Computed values

[SCAN] Hf3NbO8 (Amm2): DOS within ~0.4 eV of E_F = 0.333 states/eV per atom
[PET-OMAD-S (machine-learned potential)] NaCl-type lithium hydride: volume per atom = 7.8 Å3/atom [measured: volume 8.16 Å³/atom (diffraction)]
[DFT (LDA)] Pt3Fe (P4/mmm, tetragonal), ε = +1.6% along [100], all other strain components zero (remark: doubtful): strain energy = 4.136 meV atom⁻¹
[DFT-r2SCAN] HfSiC2 (P3m1, trigonal) (remark: doubtful): ΔE_f = -0.21 eV per atom